Computed values

At the r2SCAN level, AgAu15In4 in P4/mmm, no. 123 shows a formation energy from the elements of -0.1 eV/atom.
At the r2SCAN level, AuRhSe3Sn in Cmcm, no. 63 shows an Im ε_inter at ħω = 3 eV of 14 and an Im ε_inter at ħω = 5 eV of 6.9.
At the r2SCAN level, LaO6OsSr in P-31c, no. 163 shows an atomic volume of 16 A^3/atom.
According to r2SCAN, In2Sn2Sr3 in C2/m, no. 12 has a bare plasma frequency ωpl of 2.68 eV, a root-mean-square Fermi velocity of 5.26 ×10⁵ m/s, a figure of merit ρ0λ of 37.4 ×10⁻¹⁶ Ω m², a lowest Drude plasma frequency of 1.81 eV, a ħω_p (max) of 3.41 eV and a resistivity × MFP along the best axis of 24.0 ×10⁻¹⁶ Ω m².
At the r2SCAN+U level, Fe3H6KO14S2 in R-3m, no. 166 shows an effective DOS Nv (T = 300 K) of 5.7e+19 cm⁻³, a separation of the two highest valence bands in the VBM spin channel of 0.62 eV and an energy distance to the opposite-spin VBM of 0.47 eV.
According to r2SCAN+U, BiCu2NaO4 in P4/nmm, no. 129 has an energy above the ground-state hull of 37 meV atom⁻¹, a density of 6.31 g/cm³ and an E_form (SOC) of -1.103 eV/atom.
At the r2SCAN level, AcOF in R-3m shows a Bader volume averaged over Ac sites of 21.8 Å³, a Bader volume averaged over O sites of 16.6 Å³ and a Bader volume averaged over F sites of 14.8 Å³.
At the r2SCAN+rVV10 level, Ba2ErNpS6 in P21/c shows a magnitude of the Np spin magnetic moment with spin-orbit coupling, excluding 4f moments of 2.17 μ_B.
At the r2SCAN level, GeMgRu in I4mm, no. 107 shows a hyperbolic window width of 0.00 eV and an average imaginary part of the interband relative permittivity (800–2500 nm) of 7.1.
At the r2SCAN level, La2Ir2Ga in Immm shows a ρλ figure of merit along the worst transport axis of 25.8 ×10⁻¹⁶ Ω m².
At the r2SCAN+rVV10 level, SSi3Te3Y8 in R-3m, no. 166 shows a volume-normalised absorption cross-section of a small spherical particle in water over 400–700 nm of 18 μm²/μm³ and a volume-normalised absorption cross-section of a small spherical particle in water over 700–1350 nm of 7.3 μm²/μm³.
According to r2SCAN+rVV10, CsScNpS5 in Cmcm has a magnetization of 0.17 T.
According to r2SCAN, AlIrRhSc in F-43m, no. 216 has a reflection dip wavelength λ_dip of 400 nm and a minimum reflectance of the dip of 31 %.
According to r2SCAN+U shifted to the HSE06 gap, Sr2FeSbO6 in C2/m has a refractive index at 589 nm for light polarized at 59° to b of 2.07, a refractive index at 589 nm for light polarized at 43° to b of 2.07 and a principal refractive index at 589 nm (axis inclined 27° to c) of 2.09.
According to r2SCAN, BaPd3Sb2 in C2/m, no. 12 has a bare plasma frequency ωpl of 3.36 eV, a root-mean-square Fermi velocity of 4.82 ×10⁵ m/s, a figure of merit ρ0λ of 22.1 ×10⁻¹⁶ Ω m², a lowest Drude plasma frequency of 2.01 eV, a ħω_p (max) of 4.93 eV and a resistivity × MFP along the best axis of 10.8 ×10⁻¹⁶ Ω m².
When BaNb2O11P2 (R-3m) is measured, the band gap is 3.55 eV (powder, UV/Vis spectroscopy). According to HSE06, BaNb2O11P2 in R-3c, no. 167 has a calculated energy band gap of 4.2 eV.